formula	symmetry	case	functional	remark	calculated smallest direct gap [eV]	expt.
ordered Cd0.5Zn0.5S	P3m1	+3% biaxial (10-10) strain at constant perpendicular cell length	HSE06@PBE	-	2.068	-
Al2YLaO6	I-42m	uniaxial [110] strain of +1.2%	DFT-PBEsol	-	3.654	-
ordered W0.5Mo0.5Se2	-	freestanding sheet, isotropic in-plane strain of +1%	GFN1-xTB (tight binding)	-	1.517	-
3C-silicon carbide	F-43m	uniaxial [001] strain of -1.2%	GW (G0W0@PBE)	-	5.605	unstrained SiC (3C, F-43m): smallest direct gap = 6.0 eV (298 K)
ZnTlGaO4	R3m	+1% uniaxial strain along [11-20]	HSE03	-	1.534	-
AlGa2N3	Imm2	-	DFT-PBE	-	2.280	AlGa2N3 (alloy, P63mc): band gap = 4.09 eV (film, photoluminescence peak)
TaLi2SbO6	R3	-	DFT (LDA)	-	3.285	-
InGa3N4	P3m1	-3% uniaxial strain along [0001]	HSE06@PBE	-	2.068	In0.25Ga0.75N (alloy, wurtzite, P63mc): band gap = 2.71 eV (film, spectroscopic ellipsometry)
Lu2ScAlO6	P4/mmm	-	hybrid DFT (HSE06)	-	4.315	-
ordered Cd0.5Zn0.5O	Pmc21	+2.25% biaxial (010) strain at constant perpendicular cell length	DFT-PBE	doubtful: the gap is so narrow that the bands may be crossed or inverted	0.074	-
cubic strontium titanate	Pm-3m	-	GW (G0W0@PBEsol)	-	3.633	smallest direct gap = 3.75 eV (cubic perovskite)
CdZnSSe	P3m1	-1.6% uniaxial strain along [0001]	WC	-	0.626	Cd0.5Zn0.5S0.5Se0.5 (wurtzite, P63mc): band gap = 2.43 eV (film, 300 K, optical transmission)